First-principles data

r2SCAN+rVV10 run on Pd3Y4Si (Pmm2) finished: ρ_calc = 6.56 g/cc, formation energy with respect to competing phases = 24 meV per atom, cohesive energy per atom = 5.33 eV per atom, total density of states (TDOS) at EF = 0.67 per eV per atom
optB86b-vdW run on NbU3C4 (Pm-3m) finished: ρ_calc = 12.71 g/cc, formation energy with respect to competing phases = 51 meV per atom, total density of states (TDOS) at EF = 0.88 per eV per atom
DFT (r2SCAN) run on AlZnTa (Amm2), (100)-oriented surface finished: r²SCAN adsorption energy E_ads of molecularly adsorbed CO2 = -1.99 eV
a search for hops corrected in HSE06 (with a learned potential, which alone relaxed some or all structures) run on InBiO3 (Pna21) finished: HSE06 migration barrier of interstitial Cu along the lowest-energy path = 0.877 eV
DFT (r2SCAN) run on ordered Zr0.5Ti0.5As (P63mc) finished: heat of formation = -1.19 eV per atom
DFT (r2SCAN) run on AgSi26C27 (F-43m) finished: shear modulus G = 166 GPa, Young's modulus = 398 GPa
DFT (r2SCAN) run on YRh6As4 (P-6m2) finished: ρ_calc = 9.77 g/cc, formation energy with respect to competing phases = 6 meV per atom, cohesive energy per atom = 5.14 eV per atom, total density of states (TDOS) at EF = 0.49 per eV per atom
r2SCAN+rVV10 run on ZnDyKSe3 (Cmcm) (remark: 4f moments left out) finished: magnetic moment per atom = 0.00 Bohr magnetons per atom
DFT (r2SCAN) run on Pd5LaP2 (Immm), (103)-oriented surface finished: surface energy γ = 1.08 J m⁻²
DFT (r2SCAN) run on Pt3Ge (I4/mcm), (301)-oriented surface finished: surface energy γ = 1.48 J m⁻²
hybrid DFT (HSE06) run on ordered In0.75Al0.25P (P-43m) finished: computed lowest direct bandgap = 2.07 eV [measured: In0.75Al0.25P (alloy, P63mc): band gap 2.05 eV (nanostructure, 300 K, cathodoluminescence)]
hybrid DFT (HSE06) run on Sr4As3 (Pbam) finished: computed lowest direct bandgap = 1.37 eV
DFT (r2SCAN) run on CsN2O6 (C2/c) (remark: the magnetic order is undecided) finished: magnetic moment per atom = 0.11 Bohr magnetons per atom
r2SCAN+U run on MnTeO3 (Pnma) finished: magnetic moment per atom = 0.00 Bohr magnetons per atom
DFT (r2SCAN) run on Sc2RuZn3 (R-3m) finished: volume = 16.2 Å3/atom
hybrid DFT (HSE06) run on In7FeMg8F40 (C2) finished: computed Eg = 5.33 eV
hybrid DFT (HSE06) run on Nb2HgO6 (Pbcn) finished: computed lowest direct bandgap = 4.31 eV
DFT (r2SCAN) run on orthorhombic FeLaO3 (Pnma) finished: heat of formation = -2.79 eV per atom [measured: formation enthalpy -1351 kJ/mol, or -2.801 eV/atom (compiled experimental thermochemistry)]
DFT (r2SCAN) run on IrPS (P213) finished: magnetic moment per atom = 0.00 Bohr magnetons per atom
r2SCANh run on AgSbSe3 (C2/m) finished: volume = 27.4 Å3/atom
DFT (r2SCAN) run on albite (AlNaSi3O8), V_O⁰, O-rich finished: formation enthalpy = 5.62 eV
r2SCAN+rVV10 run on MgSr2TeO6 (C2/m), (110)-oriented surface finished: valence band maximum below the vacuum level = 4.57 eV
HSE06, as a correction to r2SCAN+rVV10 run on Tb2TeS2 (Immm), (010)-oriented surface, atoms: as cut (remark: 4f levels left out) finished: IP_HSE06 = 5.09 eV, HSE06 electron affinity = 2.60 eV
DFT (r2SCAN) run on MnZrGe2 (Pbam), (001)-oriented surface finished: surface energy γ = 1.29 J m⁻²
DFT (r2SCAN) run on SnLa3N2 (Pmmn) finished: magnetic moment per atom = 0.00 Bohr magnetons per atom
DFT (r2SCAN) run on CoSc6Te2 (P-62m), (10-10)-oriented surface finished: r²SCAN adsorption energy E_ads of molecularly adsorbed CH4 = -0.13 eV
HSE06+D3 run on Ga4CdP4S (Cm) finished: computed Eg = 2.50 eV
DFT (r2SCAN) run on NiCeC2 (Amm2), (111)-oriented surface (remark: on the CeNi side of (111), next to Ce and Ni) finished: final-state energy for H2 dissociation onto adjacent sites (r2SCAN) = -1.12 eV
DFT (r2SCAN) run on IrBa (R-3m) finished: computed Eg = 0.00 eV
DFT (r2SCAN) run on Ga2Ca5As6 (Pbam), (120)-oriented surface (remark: perhaps lowered by a distortion) finished: surface energy γ = 0.86 J m⁻²
DFT (r2SCAN) run on Ti4N (Pmna) finished: shear modulus G = 74 GPa, Young's modulus = 191 GPa
optB86b-vdW run on TlMgAs (R-3m), (0001)-oriented surface finished: valence band maximum below the vacuum level = 3.55 eV